We ran PET-MAD-S 1.6 (machine-learned potential) on ordered Hg0.5Zn0.5Te [P63mc, hexagonal] and found that its formation energy per atom is -0.38 eV/atom.
We ran LDA on InAlPSb [P3m1] (on the lattice of GaAlPSb) (remark: without LO-TO splitting) and found that its maximum zone-center phonon frequency (no LO-TO splitting) is 408 cm^-1.
We ran r²SCAN on Cu2CoSiS4 [I-42m] and found that its largest on-site spin moment is 2.348 μ_B.
We ran MACE-MPA-0 (machine-learned potential) on ordered InSb0.5As0.5 [P-4m2, tetragonal] (+1.5% [001] uniaxial strain) and found that its elastic strain energy is 0.658 meV per atom and its uniaxial normal stress (compression negative) is 0.438 GPa.
We ran PBE on YScO3 [P3m1] and found that its mass density is 4.794 g/cm3, its mean nearest-neighbor separation is 2.172 Å, its a is 3.543 Å, its unit-cell edge length c is 5.794 Å and its mean distance d_avg of the 7 nearest atoms from the Y site is 2.348 Å. Experimentally, YScO3 (perovskite, Pnma) has a density of 4.931 g/cm³ (from unit-cell volume).
When chlorargyrite (AgCl) (lattice fixed to that of NaCl) is calculated with r²SCAN+D3(BJ) (remark: without LO-TO splitting), the maximum zone-center phonon frequency (no LO-TO splitting) is 120 cm^-1. Experimentally, unstrained AgCl (Fm-3m) has a highest zone-centre phonon of 119 cm⁻¹ (25 K, far-infrared reflection).
When SnGeSiN4 [Pm, monoclinic] (ε_biax = -1.5% in the (100) plane) is calculated with PBE, the elastic strain energy is 4.478 meV per atom and the mean in-plane stress (negative in compression) is -3.567 GPa.
When ordered Sc0.5Ga0.5BN2 [Amm2, orthorhombic] (-0.5% [010] uniaxial strain) is calculated with PET-MAD-S 1.6 (machine-learned potential), the atomic volume is 9.0 Å³/atom.